How well do first-principles methods describe cubic In2O3?

Highest zone-center phonon (calculated without LO-TO splitting): calculated: r2SCAN meta-GGA 620 cm⁻¹; r²SCANh 633 cm⁻¹; DFT (PBEsol) 597.9 cm⁻¹ | measured: 628 cm⁻¹ (cubic bixbyite, powder, 300 K, Raman scattering)
Bulk modulus: calculated: DFT (PBE) 143 GPa; PET-OMat, Reuss's bound at 300 K, on a structure that the potential relaxed and DFT didn't 135 GPa; BEEF-vdW 138 GPa; PBE+D3 151 GPa; MS2 162 GPa; DFT-LDA 174 GPa; HSE06 hybrid DFT 171 GPa; HSEsol 183 GPa; HSE06+D3 181 GPa; vdW-DF3-opt2 153 GPa; optB86b-vdW 153 GPa; DFT (PBEsol) 159 GPa; PBE0 173 GPa; r2SCAN meta-GGA 169 GPa | measured: 192.7 GPa (cubic bixbyite, single crystal)
Thermal expansion at 300 K: calculated: r2SCAN meta-GGA 6.6 10⁻⁶/K | measured: 7.2 10⁻⁶/K (300 to 1273 K)